La2ScTiO6 (I4/m) by MACE-MPA-0 (machine-learned potential) → atomic volume 12.8 Å³/atom
TiCu2 (Cmcm), (001) surface, 6.5 Å film by r2SCAN meta-GGA → specific surface energy 1.78 J/m2
Si3C (P3m1), neutral C-on-Si antisite (site 3 of 9), 36-atom cell by r2SCAN meta-GGA → mean radial displacement of the defect's first coordination shell (positive outward) -0.334 angstrom, maximum atomic displacement in the host lattice 0.425 angstrom
WMoO6 (Pm) by HSE06@PBE → calculated E_g^dir 3.982 eV
Fe (elemental iron) (Fm-3m), (001)-oriented surface, 18.7 Å thick layer by r2SCAN+rVV10 (remark: doubtful) → workfunction 5.06 eV; vs observed: Fe (Im-3m): work function = 4.4 eV ((001) face, approximate value)
Pd3Pt2NiSiGe2 (Pm) by DFT (PBEsol) → density of states within about 0.4 eV of the Fermi energy 0.251 states/eV per atom, enthalpy of mixing ΔH_mix from the Pm end members Pd3Pt2NiGe3 and Pd3Pt2NiSi3 2.452 meV/atom
ScSi2TaO8 (I-4m2) by DFT (PBE) → total (electronic + ionic) dielectric constant 14.3
WMo3Se4Te4 (P3m1), Bi substituting for Te (site 2 of 4), 1 in 12 by rVV10 → lattice parameter along the a axis 3.473 angstrom, length of lattice vector c 27.38 angstrom, average distance from the dopant site to its 3 nearest neighbors 2.925 angstrom, change in average atomic volume -0.104 %
BaGe5 (110) (Imma), 4.2 Å thick layer by rSCAN → density of states within about 0.2 eV of the Fermi energy 0.276 states/eV per atom
beta-InSe (P63/mmc), sheet, 2 layers by DFT-LDA → CBM depth below vacuum 4.70 eV; vs observed: InSe (layered, R3m): electron affinity = 4.45 eV (few layers)
cubic Ag2O (Pn-3m), (111) surface, 5.4 Å film by DFT-LDA → CBM depth below vacuum 5.10 eV
CoZnOS (P3m1) by DFT-LDA → density of states within about 0.2 eV of the Fermi energy 0.829 states/eV per atom, mean Fermi velocity ⟨v_F⟩ 1.339 10⁵ m/s, spin polarization around the Fermi energy -86.37 %, largest atomic spin magnetic moment 2.407 μ_B